1. C40 tantalum disilicide: r²SCAN (remark: doubtful: it includes the strain energy of another functional's geometry) formation energy per atom -0.5 eV/atom; vs measured: formation enthalpy = -27.9 kcal/mol (298 K)
2. GeC7 (P-43m), neutral C vacancy (next to 4 C), 32-atom cell: LDA theoretical largest gap near EF 0.552 eV, theoretical energy gap between occupied and unoccupied states 0.552 eV
3. tetragonal potassium niobium oxide K₃NbO₈ (#121), neutral K vacancy (V_K) (12-fold site), supercell size: 24 atoms: r²SCAN total spin magnetic moment of the cell 1 μ_B, maximum spin magnetic moment on a single atom 0.094 μ_B
4. Pb3S2Se (P-3m1), (10-10) surface, 7.3 Å film: HSE03 theoretical direct band gap 1.448 eV
5. L12 ZrIr₃ (#221), (111) facet, 6.9-Å-thick slab: GGA-PBEsol density of states within about 0.2 eV of the Fermi energy 1.216 states/eV per atom
6. monoclinic W₂SSe₃ (#11): LDA theoretical energy gap 0.8 eV
7. orthorhombic lithium silver oxide LiAg₃O₂ (#72), Zn dopant on a Li site (Zn_Li), site fraction 1/4: GGA-PBEsol cell parameter a 5.969 Å, b-axis lattice constant 9.927 Å, c 5.655 Å, mean dopant-site bond length (CN = 4) 2.009 Å, relative change in volume per atom 2.408 %
8. hafnium oxide, (100)-oriented film, roughly 9 angstroms thick: HSE06@PBE theoretical energy gap 4.9 eV
9. aluminum, (0001)-oriented film, roughly 7 angstroms thick: GGA-PBEsol cell parameter a 2.824 Å, average nearest-neighbor distance 2.824 Å, z_max − z_min of the atomic positions 4.703 Å
10. rhombohedral Mg₂TiGeO₆ (#146), neutral O vacancy (V_O) (site 1 of 2), 40-atom supercell, elemental reference states: GGA-PBE formation enthalpy 4.3 eV
11. V2CoNiSiGe (I212121): SevenNet-l3i5 (machine-learned potential) bulk modulus 215 GPa
12. Rh (Fm-3m), (111) surface, 4.4 Å film: PET-MAD-S 1.6 (machine-learned potential) γ_surf 2.4 J/m²
13. SiGe (Iba2), Al substituting for Ge, 1 in 16: GFN1-xTB (tight binding) density of states within about 0.4 eV of the Fermi energy 0.218 states/eV per atom
14. AlGa₃TeSeS₂, atomically thin sheet: r²SCAN ionization potential (IP) 5.4 eV
15. monoclinic Ga₃Al₂PSb₂As₂ (#8): PET-OMat-S (machine-learned potential) VRH shear modulus G 35.21 GPa, Hill-averaged Young's modulus 87.46 GPa, frequency of the highest optical mode at Γ in the computed cell 397.0 cm-1, ΔE_mix vs. Cm Ga₃Al₂PAs₄ and Cm Ga₃Al₂PSb₄ 12.79 meV/atom, νH 0.242, Vickers hardness (empirical model) 5.316 GPa
16. orthorhombic lanthanum nickel arsenide LaNi₂As₂ (#67): AM05 density of states within about 0.4 eV of the Fermi energy 0.484 states/eV per atom
17. triclinic AlIn₅PNAs₃Sb (#1): r²SCAN theoretical density 5.401 g/cc, average nearest-neighbor distance 2.372 Å, cell parameter a 6.822 Å, b-axis lattice constant 7.177 Å, c 7.189 Å, mean nearest-neighbour (NN) distance of phosphorus for a coordination number of 4 2.567 Å
18. rhombohedral boron nitride, atomically thin sheet, thickness of 4 layers: PBE0@PBE theoretical direct band gap 6.379 eV; vs measured: BN (hexagonal (layered), P63/mmc): smallest direct gap = 6.42 eV (film, 300 K, photocurrent excitation spectroscopy)
19. tetragonal barium calcium titanium oxide BaCaTi₂O₆ (#123): MACE-MPA-0 (machine-learned potential) volume per atom 12 Å³ per atom
20. trigonal Ta-Nb-Mo compound TaNb₃Mo₂ (#164), (112̄0) facet, 6.8-Å-thick slab: GGA-PBEsol average nearest-neighbor distance 2.733 Å, distance between the top and bottom atomic planes of the slab 4.605 Å, shortest interatomic distance d_min 2.692 Å
21. monoclinic Sn₄Se₃S₅ (#8), atomically thin sheet, 1 monolayer: PBE+D3(BJ) formation energy per atom -0.4 eV/atom
22. trigonal magnesium orthogermanate (#164), P dopant on an O site (P_O) (site 1 of 2), site fraction 1/16: SCAN total spin magnetic moment of the cell 1 μ_B, maximum spin magnetic moment on a single atom 0.320 μ_B
23. hcp Sr (P63/mmc), (10-10) surface, 7.2 Å film: GGA-PBEsol WF 2.6 eV; vs measured: Sr (Fm-3m): work function = 2.74 eV (approximate, photoelectric threshold)
24. orthorhombic cobalt monoboride (#62), (001) facet, 7.8-Å-thick slab: GGA-PBEsol average nearest-neighbor distance 1.908 Å, distance between the top and bottom atomic planes of the slab 6.580 Å, shortest interatomic distance d_min 1.735 Å
25. atokite (Pd₃Sn), (111) facet, 11.5-Å-thick slab: SCAN (remark: doubtful: it includes the strain energy of another functional's geometry) γ_surf 1.3 J/m²
26. A15 Nb3Ge (Pm-3n), neutral Nb vacancy, 32-atom cell, Ge-rich: GGA-PBEsol (remark: doubtful: it includes the strain energy of another functional's geometry) formation enthalpy 1.6 eV
27. rhombohedral ScSbSTe₂ (#160), atomically thin sheet, thickness of 3 layers: LDA cleavage energy 0.8 J/m²
28. BAs (P63/mmc), sheet, 1 layer: HSE theoretical energy gap 1.2 eV; vs measured: bulk BAs (zincblende, F-43m): band gap = 1.83 eV (single crystal, UV-Vis transmission)
29. trigonal magnesium zinc oxide Mg₂ZnO₃ (#164), neutral Mg vacancy (V_Mg) (site 1 of 2), supercell size: 48 atoms: PBE+D3 (remark: doubtful: the moment doesn't fit the electron count, so bands are partly filled on this k-mesh) total spin magnetic moment of the cell 0.611 μ_B, maximum spin magnetic moment on a single atom 0.169 μ_B
30. monoclinic scandium copper indium oxide ScCu₃In₂O₆ (#12), (010) facet, 9.8-Å-thick slab: HSE theoretical energy gap 1.8 eV
31. hexagonal Al₂SeS (#186), atomically thin sheet, 1 monolayer: optB88-vdW (remark: doubtful) EA 4.2 eV
32. Ge7Si3 (R3m), neutral Ge vacancy (site 7 of 7), 30-atom cell: GGA-PBE theoretical energy gap between occupied and unoccupied states 0.000 eV